With HSE06, we obtain for Mg2Sn2HgTe5 (Cm) a calculated VBM–CBM gap of 0.0 eV. Calculations on Mg2Ni2Al (Immm) with HSE06 yield a calculated VBM–CBM gap of 0.0 eV. Calculations on Hf2NbSnS8 (P2/m) with r²SCAN+D3(BJ) yield a calculated VBM–CBM gap of 0.0 eV. With LAK, we obtain for indium monosulfide (I4/mmm) (pressurized to 1 GPa) a calculated VBM–CBM gap of 0.6 eV. When InS (orthorhombic, Pnnm) at ambient pressure is measured, the band gap is 2.11 eV (single crystal, 10 K, optical absorption). Calculations on IrRh2Fe3Pd2 (Fmmm) with r2SCAN yield a calculated VBM–CBM gap of 0.0 eV. With PBEsol+SOC, we obtain for VAu (P4/mmm) (+3% [001] uniaxial strain, lateral dimensions fixed) a calculated VBM–CBM gap of 0.0 eV. With PBEsol, we obtain for RhCd3Cu4 (I4/mmm) (at the lattice parameters of RhAu3Cu4) a calculated VBM–CBM gap of 0.0 eV. Calculations on C6H4F8N2O6 (P-1) with HSE06+D3 yield a calculated VBM–CBM gap of 6.4 eV.